Calculated properties

Pb5 S4 Te1(110) (No. 87), film 20.1 angstroms in thickness by PBEsol → ionization energy 4.28 eV
In1 Lu2 Pd2(100) (No. 127), film 7.5 angstroms in thickness by SCAN → work function 3.39 eV
C1 Hg1 O1 Sn1(11-20) (No. 160), film 10.9 angstroms in thickness by PBE → computed direct gap Eg,dir 0.401 eV
PbSnO3 (lead metastannate) (No. 63) by r²SCAN → computed direct gap Eg,dir 2.628 eV [lab value: PbSnO3 (Fd-3m): band gap = 2.8 eV (powder, UV-vis diffuse reflectance)]
C2 Ca1 K2 O6 (No. 12), neutral vacancy on the oxygen sublattice, supercell of 33 atoms by r²SCAN → average outward breathing displacement of the defect's nearest neighbours -0.296 Å, largest displacement of a host atom 0.364 Å
S2 Se2 Sn1 Zr1 (No. 6) by rev-vdW-DF2 (remark: without LO-TO splitting) → maximum zone-center phonon frequency (no LO-TO splitting) 315 cm^-1
Ge1 S2 Se1 Sn1 Te1, sheet by PBE → density of states within about 0.4 eV of the Fermi energy 0.233 states/eV per atom, enthalpy of mixing from the two-dimensional end members SnGeS2Se2 and SnGeS2Te2 of the same structure type 9.393 meV atom⁻¹
HfFeSi (Pnma), (010) surface, 7.9 Å film by PBEsol (remark: doubtful) → density of states within about 0.2 eV of the Fermi energy 0.954 states/eV per atom
As1 Ga6 P5 (No. 156), neutral vacancy on the phosphorus sublattice (site 2 of 5), vs. pure elements, 36 atoms/cell by r²SCAN → formation energy 3.95 eV
Ge1 N8 Si5 (No. 6), neutral silicon interstitial, vs. pure elements, 28 atoms/cell by WC (remark: doubtful: it includes the strain energy of another functional's geometry) → formation energy 2.43 eV
Mo1 Se7 Te1 W3 (No. 8), neutral molybdenum-on-selenium antisite defect (site 3 of 7), vs. pure elements, 24 atoms/cell by rVV10 → formation energy 4.73 eV
zincblende SnGe by LDA → mean atomic volume 27.3 Å³/atom